Q: What does DFT (PBE) give for the (11-20) surface of PdNi [R-3m] (4.0 Å film)?
A: The surface energy is 1.7 J/m².

Measurements on Li2ZrO3 (C2/c) find a smallest direct gap of 5.5 eV (powder, UV-vis diffuse reflectance).
Task: estimate the WC result for monoclinic Li2ZrO3 [C2/c, monoclinic].
Answer: calculated band gap 3.8 eV

Q: What does DFT (PBE) give for a neutral Fe vacancy defect in FeSbAs [Pmn21, orthorhombic] (24-atom simulation cell)?
A: The mean outward shift of the defect site's first shell of neighbours is -0.025 Å and the largest shift of a host atom is 0.131 Å.

Task: estimate the DFT (LDA) result for the (11-20) surface of YCoO3 (yttrium cobalt oxide) [R-3c, rhombohedral] (10.7 Å thin film) (remark: doubtful: the gap is so narrow that the bands may be crossed or inverted).
Answer: calculated smallest direct gap 0.141 eV